{"formula": "LiTlCr₂S₄", "sg": "#74", "xc": "DFT (PBE)", "volume [Å³/atom]": 18.7}
{"formula": "matlockite-type barium fluoroiodide", "sg": "#129", "lab value": "volume = 28.74 Å³/atom (diffraction)", "xc": "r2SCAN meta-GGA", "volume [Å³/atom]": 29.4}
{"formula": "RbPbCl3", "sg": "P63", "xc": "HSE06 hybrid DFT", "calculated least direct gap [eV]": 5.03}
{"formula": "LaRhO3", "sg": "Pnma", "lab value": "volume = 12.43 Å³/atom (294 K, diffraction)", "xc": "DFT (PBE)", "volume [Å³/atom]": 12.8}
{"formula": "sodium manganese trifluoride (NaMnF₃)", "sg": "#1", "case": "pair: Mn Na", "xc": "a learned potential, in random cells that it relaxed and DFT didn't", "ordering energy by a learned potential, in cells that it relaxed and DFT didn't [meV per atom]": 32}
{"formula": "TbAuSn", "sg": "#186", "xc": "r2SCAN meta-GGA", "bulk modulus [GPa]": 87}
{"formula": "BaPb2F6", "sg": "P3", "xc": "DD-r2SCANH with spin-orbit coupling", "excess of the least direct gap over the band gap by DD-r2SCANH [eV]": 0.21}
{"formula": "Cs₄Cu₃O₄", "sg": "#82", "xc": "r2SCAN+rVV10", "largest atomic moment [μB]": 0.56, "magnetisation [T]": 0.00, "lead of parallel spins over the best other order [meV per magnetic atom]": -23.7}